Computed values

| formula | space group | lab value | functional | remark | result |
|---|---|---|---|---|---|
| NaSrCu2F7 | C2/c | - | r2SCAN | - | largest atomic magnetic moment 0.77 μ_B; μ_0M_s 0.00 T; E(lowest non-FM order) − E(FM) -9 meV per magnetic atom |
| MnSbO4 | I41md | - | r2SCAN+rVV10 | - | largest atomic magnetic moment 3.41 μ_B; μ_0M_s 0.71 T; abs((N_↑ − N_↓)/(N_↑ + N_↓)) at EF 100 %; E(lowest non-FM order) − E(FM) 51.9 meV per magnetic atom |
| Na2CoO3 | Fddd | - | r2SCAN+U | - | largest atomic magnetic moment 1.05 μ_B; μ_0M_s 0.00 T; E(lowest non-FM order) − E(FM) -15 meV per magnetic atom |
| CsTiF4 | P4/mbm | - | r2SCAN | - | largest atomic magnetic moment 0.68 μ_B; μ_0M_s 0.00 T; E(lowest non-FM order) − E(FM) -13 meV per magnetic atom |
| GdCo3B | Pm-3m | - | r2SCAN | - | largest atomic magnetic moment 7.13 μ_B; μ_0M_s 1.10 T; abs((N_↑ − N_↓)/(N_↑ + N_↓)) at EF 46 %; E(lowest non-FM order) − E(FM) -25 meV per magnetic atom |
| MnReO4 | P-1 | - | r2SCAN+U | - | largest atomic magnetic moment 4.04 μ_B; μ_0M_s 0.00 T; E(lowest non-FM order) − E(FM) -43.5 meV per magnetic atom |
| SrMo6S8 | R-3 | - | r2SCAN | - | largest atomic magnetic moment 0.16 μ_B; abs((N_↑ − N_↓)/(N_↑ + N_↓)) at EF 18 % |
| Mg2VO3 | Imm2 | - | r2SCAN | - | largest atomic magnetic moment 2.14 μ_B; μ_0M_s 0.20 T; E(lowest non-FM order) − E(FM) -238 meV per magnetic atom |
| FeScSbO6 | P42nm | - | PBE | - | largest atomic magnetic moment 1.61 μ_B; μ_0M_s 0.00 T; E(lowest non-FM order) − E(FM) -17 meV per magnetic atom |
| MnU2O2Te2 | P-4m2 | - | r2SCAN | - | largest atomic magnetic moment 4.20 μ_B; μ_0M_s 0.00 T; E(lowest non-FM order) − E(FM) -51 meV per magnetic atom |
| MnNi6In | P-6m2 | - | r2SCAN | - | largest atomic magnetic moment 3.74 μ_B; μ_0M_s 0.83 T; abs((N_↑ − N_↓)/(N_↑ + N_↓)) at EF 50 %; E(lowest non-FM order) − E(FM) 28 meV per magnetic atom |
| K2BiRuO6 | R-3 | - | r2SCAN | - | largest atomic magnetic moment 1.38 μ_B; μ_0M_s 0.00 T; E(lowest non-FM order) − E(FM) -241 meV per magnetic atom |
| LuNiO3 | Pnma | ordered moment 1.4 μB (for Ni, the larger of two Ni sites' moments, at 2 K, by neutron diffraction, on a powder) | r2SCAN | - | largest atomic magnetic moment 1.33 μ_B; μ_0M_s 0.23 T; E(lowest non-FM order) − E(FM) 21 meV per magnetic atom |
| hexagonal CsNiF3 | P63/mmc | ordered moment 2.26 μB (for Ni, neutron diffraction); CsNiF3 (phase not stated): saturation moment per atom 0.12 μB (4.2 K, not the form ordering near 2.7 K) | r2SCAN | the magnetic order is undecided | largest atomic magnetic moment 1.70 μ_B; μ_0M_s 0.27 T; E(lowest non-FM order) − E(FM) 0.0 meV per magnetic atom |
| Ruddlesden-Popper Sr3Mo2O7 | I4/mmm | - | r2SCAN | - | largest atomic magnetic moment 0.87 μ_B; μ_0M_s 0.01 T; abs((N_↑ − N_↓)/(N_↑ + N_↓)) at EF 26 %; E(lowest non-FM order) − E(FM) -136 meV per magnetic atom |
| Fe3OsN4 | I-42m | - | r2SCAN | - | largest atomic magnetic moment 3.23 μ_B; μ_0M_s 1.27 T; abs((N_↑ − N_↓)/(N_↑ + N_↓)) at EF 99 %; E(lowest non-FM order) − E(FM) 33.5 meV per magnetic atom |